{"formula": "Li2Y2Co15", "sg": "R-3m", "xc": "r²SCAN", "maximum on-site magnetic moment [μB]": 1.90, "magnetisation μ_0M [T]": 1.18, "unsigned degree of spin polarisation at E_F [%]": 58, "lowest energy among non-FM spin configurations, referenced to FM [meV per magnetic atom]": 161}
{"formula": "β-MnS", "sg": "F-43m", "xc": "GGA-PBE", "maximum on-site magnetic moment [μB]": 3.83, "magnetisation μ_0M [T]": 0.00, "lowest energy among non-FM spin configurations, referenced to FM [meV per magnetic atom]": -331, "experiment": "ordered moment 5 μB (β, for Mn, 4.7 K)"}
{"formula": "FeO(OH)·2H2O", "sg": "P2_1", "xc": "r2SCAN+rVV10", "maximum on-site magnetic moment [μB]": 3.48, "magnetisation μ_0M [T]": 0.00, "lowest energy among non-FM spin configurations, referenced to FM [meV per magnetic atom]": -405}
{"formula": "TiAuIn", "sg": "P-62m", "xc": "r²SCAN", "remark": "the magnetic order is undecided", "maximum on-site magnetic moment [μB]": 1.01, "magnetisation μ_0M [T]": 0.25, "unsigned degree of spin polarisation at E_F [%]": 77, "lowest energy among non-FM spin configurations, referenced to FM [meV per magnetic atom]": 3}
{"formula": "Y5NiGaPb", "sg": "Fmmm", "xc": "r²SCAN", "remark": "the magnetic order is undecided", "maximum on-site magnetic moment [μB]": 0.08, "magnetisation μ_0M [T]": 0.01, "unsigned degree of spin polarisation at E_F [%]": 0.0, "lowest energy among non-FM spin configurations, referenced to FM [meV per magnetic atom]": 2}
{"formula": "VF4", "sg": "Cmme", "xc": "r2SCAN+U+rVV10", "maximum on-site magnetic moment [μB]": 0.75, "magnetisation μ_0M [T]": 0.00, "lowest energy among non-FM spin configurations, referenced to FM [meV per magnetic atom]": -23}
{"formula": "Cs5U2S4ICl8", "sg": "Immm", "xc": "r2SCAN+rVV10", "remark": "the magnetic order is undecided", "maximum on-site magnetic moment [μB]": 1.88, "magnetisation μ_0M [T]": 0.07, "lowest energy among non-FM spin configurations, referenced to FM [meV per magnetic atom]": 0.0}
{"formula": "LiGe2VO6", "sg": "C2/c", "xc": "r2SCAN+U", "maximum on-site magnetic moment [μB]": 1.51, "magnetisation μ_0M [T]": 0.00, "lowest energy among non-FM spin configurations, referenced to FM [meV per magnetic atom]": -24, "experiment": "LiGe2VO6 (P21/c): ordered moment 1.14 μB (for V, roughly, by neutron diffraction)"}
{"formula": "CrSI", "sg": "P2_1/m", "xc": "r2SCAN+rVV10", "maximum on-site magnetic moment [μB]": 2.80, "magnetisation μ_0M [T]": 0.46, "lowest energy among non-FM spin configurations, referenced to FM [meV per magnetic atom]": 1}
{"formula": "LiNiMnO4", "sg": "Imma", "xc": "r2SCAN+U", "maximum on-site magnetic moment [μB]": 2.64, "magnetisation μ_0M [T]": 0.70}
{"formula": "Na2Ni3O6", "sg": "Cm", "xc": "r2SCAN+U", "maximum on-site magnetic moment [μB]": 0.99, "magnetisation μ_0M [T]": 0.00, "lowest energy among non-FM spin configurations, referenced to FM [meV per magnetic atom]": -8}
{"formula": "GdMgAg", "sg": "P-62m", "xc": "GGA-PBE", "maximum on-site magnetic moment [μB]": 7.05, "magnetisation μ_0M [T]": 0.00, "unsigned degree of spin polarisation at E_F [%]": 0.0, "lowest energy among non-FM spin configurations, referenced to FM [meV per magnetic atom]": -9}
{"formula": "NaLiMn2O4", "sg": "C2/m", "xc": "r2SCAN+rVV10", "maximum on-site magnetic moment [μB]": 3.18, "magnetisation μ_0M [T]": 0.00, "lowest energy among non-FM spin configurations, referenced to FM [meV per magnetic atom]": -80.7}
{"formula": "CoCrO4", "sg": "I-4", "xc": "GGA-PBE", "maximum on-site magnetic moment [μB]": 2.29, "magnetisation μ_0M [T]": 0.27, "unsigned degree of spin polarisation at E_F [%]": 100, "lowest energy among non-FM spin configurations, referenced to FM [meV per magnetic atom]": 8.7}
{"formula": "LiMnSb", "sg": "P4/nmm", "xc": "GGA-PBE", "maximum on-site magnetic moment [μB]": 3.46, "magnetisation μ_0M [T]": 0.00, "lowest energy among non-FM spin configurations, referenced to FM [meV per magnetic atom]": -230}
{"formula": "Na5Cr2Nb3O10", "sg": "P-6m2", "xc": "r²SCAN", "maximum on-site magnetic moment [μB]": 2.41, "magnetisation μ_0M [T]": 0.00, "lowest energy among non-FM spin configurations, referenced to FM [meV per magnetic atom]": -35}
{"formula": "GdRhIn", "sg": "P-62m", "xc": "r²SCAN", "maximum on-site magnetic moment [μB]": 7.10, "magnetisation μ_0M [T]": 0.00, "unsigned degree of spin polarisation at E_F [%]": 0.0, "lowest energy among non-FM spin configurations, referenced to FM [meV per magnetic atom]": -3}
{"formula": "ZrFe4Zn4Al4", "sg": "I4/mmm", "xc": "r²SCAN", "maximum on-site magnetic moment [μB]": 2.36, "magnetisation μ_0M [T]": 0.55, "unsigned degree of spin polarisation at E_F [%]": 35, "lowest energy among non-FM spin configurations, referenced to FM [meV per magnetic atom]": 49}
{"formula": "Ba2Eu2Cu2Ti2O11", "sg": "P4/mmm", "xc": "r²SCAN", "remark": "the magnetic order is undecided", "maximum on-site magnetic moment [μB]": 6.32, "magnetisation μ_0M [T]": 0.58, "unsigned degree of spin polarisation at E_F [%]": 79}
{"formula": "Cs2Mn3Se4", "sg": "Ibam", "xc": "r2SCAN+rVV10", "maximum on-site magnetic moment [μB]": 4.22, "magnetisation μ_0M [T]": 0.00, "lowest energy among non-FM spin configurations, referenced to FM [meV per magnetic atom]": -246}
{"formula": "NaAgCuF6", "sg": "C2/c", "xc": "r²SCAN", "maximum on-site magnetic moment [μB]": 1.11, "magnetisation μ_0M [T]": 0.10}
{"formula": "PtIrF8", "sg": "P2", "xc": "r²SCAN", "maximum on-site magnetic moment [μB]": 0.44, "magnetisation μ_0M [T]": 0.09, "lowest energy among non-FM spin configurations, referenced to FM [meV per magnetic atom]": 0.0}
{"formula": "LaMnPdSi2", "sg": "I-4m2", "xc": "r²SCAN", "maximum on-site magnetic moment [μB]": 3.72, "magnetisation μ_0M [T]": 0.51, "unsigned degree of spin polarisation at E_F [%]": 20, "lowest energy among non-FM spin configurations, referenced to FM [meV per magnetic atom]": 11}
{"formula": "CoBe4C", "sg": "Cmcm", "xc": "r²SCAN", "remark": "the magnetic order is undecided", "maximum on-site magnetic moment [μB]": 1.04, "magnetisation μ_0M [T]": 0.23, "unsigned degree of spin polarisation at E_F [%]": 6, "lowest energy among non-FM spin configurations, referenced to FM [meV per magnetic atom]": 0.0}
{"formula": "RbKV2H6", "sg": "P-6m2", "xc": "r2SCAN+rVV10", "maximum on-site magnetic moment [μB]": 1.66, "magnetisation μ_0M [T]": 0.00, "lowest energy among non-FM spin configurations, referenced to FM [meV per magnetic atom]": -339.3}
{"formula": "RbMnBr4", "sg": "R-3", "xc": "GGA-PBE", "maximum on-site magnetic moment [μB]": 3.60, "magnetisation μ_0M [T]": 0.22, "lowest energy among non-FM spin configurations, referenced to FM [meV per magnetic atom]": 53}
{"formula": "VIBr", "sg": "Pca2_1", "xc": "r²SCAN", "maximum on-site magnetic moment [μB]": 2.61, "magnetisation μ_0M [T]": 0.41, "lowest energy among non-FM spin configurations, referenced to FM [meV per magnetic atom]": 4}
{"formula": "LuCo5Pt4", "sg": "I4/mmm", "xc": "r²SCAN", "remark": "the magnetic order is undecided", "maximum on-site magnetic moment [μB]": 2.12, "magnetisation μ_0M [T]": 0.88, "unsigned degree of spin polarisation at E_F [%]": 61, "lowest energy among non-FM spin configurations, referenced to FM [meV per magnetic atom]": 1.1}
{"formula": "CaNi3O6", "sg": "Cmcm", "xc": "r2SCAN+rVV10", "maximum on-site magnetic moment [μB]": 1.59, "magnetisation μ_0M [T]": 0.00, "lowest energy among non-FM spin configurations, referenced to FM [meV per magnetic atom]": -8}
{"formula": "TlCo4S4", "sg": "I4/m", "xc": "r²SCAN", "maximum on-site magnetic moment [μB]": 2.05, "magnetisation μ_0M [T]": 0.00, "unsigned degree of spin polarisation at E_F [%]": 0.0, "lowest energy among non-FM spin configurations, referenced to FM [meV per magnetic atom]": -111}
{"formula": "LaTa2O6", "sg": "C2/c", "xc": "r²SCAN", "remark": "the magnetic order is undecided", "maximum on-site magnetic moment [μB]": 0.17, "magnetisation μ_0M [T]": 0.00, "unsigned degree of spin polarisation at E_F [%]": 0.0, "lowest energy among non-FM spin configurations, referenced to FM [meV per magnetic atom]": -1}
{"formula": "CrNiRh", "sg": "P21/m", "xc": "r²SCAN", "maximum on-site magnetic moment [μB]": 2.86, "magnetisation μ_0M [T]": 0.00, "unsigned degree of spin polarisation at E_F [%]": 0.0, "lowest energy among non-FM spin configurations, referenced to FM [meV per magnetic atom]": -290}